GW (G₀W₀@r²SCAN) run on BaVPO6 (P312) finished: computed minimum direct band gap = 3.220 eV
DD-r²SCANH run on Be6S5O (P31m), +0.8% isotropic strain within the (0001) plane finished: computed minimum direct band gap = 5.569 eV
HSE06 run on SnHfSiGeO7 (P1) finished: computed minimum direct band gap = 4.147 eV
vdW-DF3-opt1 run on barium yttrium silver oxide (Ba2YAgO4) (P4/mmm) finished: computed minimum direct band gap = 2.104 eV
evGW@r²SCAN run on In2Al3As2Sb3 (R3m), -3% biaxial strain in the (0001) plane finished: computed minimum direct band gap = 1.312 eV
LC-ωPBE run on Ga4SbAs3 (P-43m) finished: computed minimum direct band gap = 5.123 eV; vs measured: GaAs0.75Sb0.25 (alloy, F-43m): band gap 1.08 eV (film, 300 K, photoemission)
r²SCAN run on sodium cadmium bromide (Na2CdBr4) (Cmmm) finished: computed minimum direct band gap = 3.799 eV
WC run on magnesium mercury sulfide (MgHgS2) (R-3m) finished: computed minimum direct band gap = 1.869 eV
GGA-PBEsol run on CsAg2Cl2I (P21/m) finished: computed minimum direct band gap = 2.197 eV
SCAN+rVV10 run on indium aluminum nitride (InAl2N3) (Imm2), +2.4% isotropic strain within the (001) plane finished: computed minimum direct band gap = 2.194 eV
PBEsol+D3(BJ) run on Mg2SiO4 (Fd-3m), +3% biaxial strain in the (110) plane, other dimensions held finished: computed minimum direct band gap = 4.337 eV; vs measured: unstrained Mg2SiO4 (forsterite, Pnma): band gap 8.7 eV (300 K, normal-incidence specular reflectance)
GW (G₀W₀@r²SCAN) run on CdZn3Se4 (R3m), -2.4% biaxial strain in the (11-20) plane finished: computed minimum direct band gap = 2.033 eV; vs measured: CdZn3Se4 (alloy, F-43m): band gap 2.46 eV (film, 15 K, photoluminescence)